First-principles data

Y3Sc3MoSb2 in P-62m, (0001) surface; r2SCAN; specific surface energy: 1.31 J/m²
K5LaBi4Te10 in I41/a, neutral tellurium vacancy (V_Te), under tellurium-rich conditions; r2SCAN+rVV10; formation enthalpy: 2.22 eV
BaNi5Ga3 in P4/mbm, (001)-oriented surface, nonmagnetic calculation; r2SCAN; specific surface energy: 0.85 J/m²
NaGaGeO4 in I-4; r2SCAN; theoretical density: 3.78 g/cm3; E_compound − E_competing phases: 15 meV/atom; E_coh: 4.71 eV atom⁻¹
YHgInS4 in Imma; r2SCAN; formation energy: -1.18 eV atom⁻¹
NbRuW17S35 in P3m1; r2SCAN+rVV10; compression modulus: 65 GPa
GeSbO3(AsO4) in P-1; r2SCAN+rVV10; atomic volume: 14.1 Å³/atom
HfTa2Co2CuInSnGe in P3m1; r2SCAN; net magnetization: 0.00 Bohr magnetons per atom
GaS in R3m; HSE06; calculated band-gap energy: 2.59 eV; vs measured: GaS (3-layer polytype, R3m): band gap = 2.53 eV (nanostructure, optical)
Cs2K3Li3BaMgNi2As4S4 in P-1; r2SCAN; formation energy: -1.11 eV atom⁻¹
W2Te3Se in Pm; HSE06; calculated band-gap energy: 0.00 eV
bixbyite-type Fe2O3; r2SCAN+U; largest atom-resolved magnetic moment: 3.97 Bohr magnetons; magnetization: 0.00 T; energy gain of the FM state over the most stable alternative spin configuration: -126 meV per magnetic atom; vs measured: ordered moment = 4.02 μB (for Fe, 10 K, neutron powder diffraction); Fe2O3 (γ (maghemite)): saturation magnetisation = 0.503 T (0 K)
Ag3Sb in Pmmn, (001)-oriented surface, slab: large; BEEF-vdW, on RPBE's structures; E_ads(S) from BEEF-vdW: -0.16 eV
PaOI3 in C2/m; r2SCAN+rVV10; atomic volume: 34.8 Å³/atom
HfTiN2 in P63/mmc, (10-12) surface; r2SCAN; specific surface energy: 2.00 J/m²
Pd2SiSe4 in I422; rev-vdW-DF2; atomic volume: 22.5 Å³/atom
Ca3TeSe2 in Pmmn; r2SCAN+rVV10; shear elastic modulus: 33 GPa; elastic modulus (E): 82 GPa
Yb2Si5N8 in Pmn21; r2SCAN; atomic volume: 11.8 Å³/atom
CuAl3PN5 in P21; r2SCAN; calculated min. direct gap: 2.86 eV
Li2PdZn in F-43m; r2SCAN; compression modulus: 68 GPa
LaHf2Ir2 in I4/mmm; r2SCAN; atomic volume: 22.4 Å³/atom
AcScGe in I4/mmm; r2SCAN; atomic volume: 27.9 Å³/atom
Be2ZnP6 in P-1; HSE06; calculated band-gap energy: 1.65 eV
Al4GeP3 in P-43m; r2SCAN; theoretical density: 2.65 g/cm3; E_compound − E_competing phases: 142 meV/atom; E_coh: 3.97 eV atom⁻¹; DOS at EF: 0.68 per eV per atom